[rigid-ion Morse (force field)] Fe2MnO4 (space group Fd-3m): atomic volume = 10.8 Å^3/atom; vs measured: volume 10.96 Å³/atom (diffraction)
[DFT-PBEsol] C2HfSi (space group R3m): atomic volume = 13.0 Å^3/atom